| Formula | Symmetry | Case | experiment | Functional | Remark | Result |
|---|---|---|---|---|---|---|
| SrHN | Pnma | - | - | r²SCAN | - | enthalpy of formation -0.82 eV per atom |
| CuYSn | P63mc | - | - | PBEsol | without LO-TO splitting | highest-frequency Γ mode without LO–TO splitting 196 1/cm |
| cubic BAs | F-43m | - | band gap 1.82 eV (zincblende) | DD-PBE0 | - | calculated bandgap energy 1.72 eV |
| C11b Cr2Al | I4/mmm | - | - | LDA | without LO-TO splitting | highest-frequency Γ mode without LO–TO splitting 408 1/cm |
| Zn2SiGeSb4 | I-4 | - | - | rev-vdW-DF2 | - | calculated bandgap energy 0.00 eV |
| CuInSiO4 | Imma | - | - | mBEEF | - | volume 11.2 Å³ per atom |
| InAl3SbAs3 | P3m1 | +3% biaxial strain in the (10-10) plane, other dimensions held | - | N12 | - | strain energy 20.07 meV atom⁻¹; ⟨σ∥⟩ (tension positive) 4.031 GPa |
| Al2TeSe4 | I4/m | -3% uniaxial strain along [110] | - | SOGGA | without LO-TO splitting | highest-frequency Γ mode without LO–TO splitting 402 1/cm |
| SrO2 | Immm | -1% uniaxial strain along [100] | - | DD-r2SCANH | - | calculated lowest direct bandgap 6.086 eV |
| Ni6Au3Zn2Cu | C2/m | - | - | PBEsol | - | density ρ 12.56 g/cm3; average nearest-neighbor distance 2.586 angstrom; lattice parameter a 8.923 angstrom; cell length b 5.280 angstrom; c lattice constant 6.386 angstrom; ∠(a, c) of the conventional cell 92.03 deg |
| PbSi3CGe3 | Pmm2 | +3.6% biaxial strain in the (100) plane | - | PBEsol | - | lowest optical-branch frequency at the BZ center (negative for an imaginary mode) 75.19 1/cm |
| MgSn | P-6m2 | on the lattice of InSn | - | MS2 | doubtful | average Fermi velocity 12.72 10⁵ m/s |
| Cu2NiI4 | I-42m | - | - | PBEsol | - | enthalpy of formation -0.27 eV per atom |
| open-framework Si (Si24) | Cmcm | - | Si (Fd-3m): volume 20.02 Å³/atom (diffraction) | PBEsol | - | volume 21.6 Å³ per atom |
| WGa3 | Pmm2 | - | - | r²SCAN | - | calculated bandgap energy 0.00 eV |
| V5Pd | P4/mmm | - | - | PBEsol | without LO-TO splitting | highest-frequency Γ mode without LO–TO splitting 301 1/cm |